Simulation summary

Within DFT-LDA, Zr2TiMoSe8 [P2/m] is found to have a density of states within about 0.4 eV of the Fermi level of 0.478 states/eV per atom.

Within GGA-PBE, TaZrC [P3m1, #156] is found to have a density of states within about 0.2 eV of the Fermi level of 1.012 states/eV per atom and a mean Fermi velocity of 2.748 10⁵ m/s.

PdSe2 [Pa-3] (-1.5% biaxial strain in the (111) plane) was studied in r²SCAN, where its density of states within about 0.4 eV of the Fermi level equals 0.544 states/eV per atom.

Within MACE-MPA-0 (machine-learned potential), SnHf3O8 [Pmm2, #25] is found to have an energy of formation of -3.2 eV per atom.

CeYIr6B4 [P6/mmm] was studied in GGA-PBEsol, where its volume equals 13 Å³ per atom.

Within vdW-DF, anatase (titanium(IV) oxide) is found to have a mean electron mass of 0.62 electron masses. In the lab, it shows an electron mass of 1 m_e (anatase, smallest effective mass, slightly oxygen-deficient).

MgLa2Co4Ge4 [Cmcm] was studied in GGA-PBE, where its largest spin moment on one atom equals 0.000 μB.

Within r²SCAN, K6CO [P-6m2, #187] is found to have a density of states within about 0.2 eV of the Fermi level of 0.467 states/eV per atom.

Within optB88-vdW, B2NAs [Pm] is found to have a density of states within about 0.4 eV of the Fermi level of 0.113 states/eV per atom.

Within MACE-MPA-0 (machine-learned potential), α-germanium(II) telluride (ε_biax = -1.5% in the (0001) plane) is found to have a volume of 28 Å³ per atom. In the lab, unstrained GeTe (Fm-3m) shows a volume of 26.81 Å³/atom (diffraction).

CuNiCo [P3m1, #156] (-2.4% [11-20] uniaxial strain, lateral dimensions fixed) was studied in MACE-MPA-0 (machine-learned potential), where its energy relative to the unstrained cell equals 6.654 meV/atom and its uniaxial stress, positive in tension equals -8.276 GPa.

A free-standing 2D crystal of MoWO6 was studied in GGA-PBEsol, where its calculated band gap equals 1.2 eV.